Computed values

| crystal | symmetry | case | functional | remark | result | lab value |
|---|---|---|---|---|---|---|
| monoclinic ZrSi$_{7}$C$_{8}$ | #6 | - | DFT-PBEsol | - | formation enthalpy -0.14 eV per atom | - |
| Ni3Ag3Sn2 | R3m | at 20 GPa | vdW-DF-C09 | - | electronic density of states near the Fermi level (within about 0.2 eV) 0.428 states/eV per atom | - |
| orthorhombic SnSi$_{2}$O$_{6}$ | #21 | at 3 GPa | PBEsol+U | - | atomic volume 15.4 Å³/atom | - |
| trigonal S | #152 | - | SevenNet-0 (machine-learned potential) | doubtful: it relaxed to a cell whose proportions differ from the given one's by over 8% | c$_{44}$ 0.96 GPa; isotropic Poisson ratio (VRH) 0.277 | S (amorphous, glassy): Poisson's ratio = 0.379 (273 K) |
| tetragonal W$_{3}$CrO$_{12}$ | #123 | - | DFT-PBEsol | - | formation enthalpy -1.93 eV per atom | - |
| monoclinic W$_{4}$SSe$_{7}$ | #8 | +1.5% uniaxial strain along [100] | GFN1-xTB (tight binding) | - | atomic volume 18.8 Å³/atom | - |
| rhombohedral PbB$_{2}$GeO$_{6}$ | #148 | +1.5% biaxial strain in the (0001) plane | DFT-PBE | - | theoretical E$_{g}$ 3.18 eV | - |
| NaLiSe2 | P-3m1 | - | LAK | doubtful: it includes the strain energy of another functional's geometry | formation enthalpy -0.97 eV per atom | - |
| wurtzite SiGe | #186 | - | AM05 | doubtful: it includes the strain energy of another functional's geometry | energy relative to the Pmma phase 15.62 meV/atom | - |
| rhombohedral PbHgTe$_{2}$ | #160 | +1.2% biaxial strain in the (0001) plane | r2SCAN+D3(BJ) | - | directional harmonic mean hole mass ⟨1/m$_{h}$*⟩⁻¹ 0.441 mₑ; elastic strain energy 1.936 meV/atom; half-trace of the in-plane stress tensor (compression negative) 0.681 GPa | - |
| tetragonal HfVO$_{4}$ | #115 | at 20 GPa | PW91 | - | total magnetic moment per atom 0.17 Bohr magnetons per atom | - |
| rhombohedral CSi$_{3}$ | #160 | - | DFT (r2SCAN) | - | electronic density of states near the Fermi level (within about 0.2 eV) 0.169 states/eV per atom; average electron speed at the Fermi level 6.596 10⁵ m/s | - |
| tetragonal HfVNi$_{2}$ | #123 | - | DFT-PBE | doubtful: it includes the strain energy of another functional's geometry | formation enthalpy -0.18 eV per atom | - |
| B20 CoGe | - | +1.8% shear strain between [001] and [110] | DFT-PBEsol | - | average nearest-neighbour interatomic distance 2.364 angstrom; smallest first-neighbour distance of germanium 2.350 angstrom; longest Ge bond length in the first coordination shell 2.862 angstrom | - |
| AlGaO3 | R3c | +2% biaxial strain in the (11-20) plane | GW (G0W0@PBE) | - | theoretical E$_{g}$ 5.81 eV | AlGaO3 (alloy, R-3c): band gap = 6.45 eV (film, XPS energy-loss onset) |
| trigonal HgZn$_{2}$S$_{2}$Se | #156 | - | GW (G0W0@PBE) | - | theoretical E$_{g}$ 1.28 eV | - |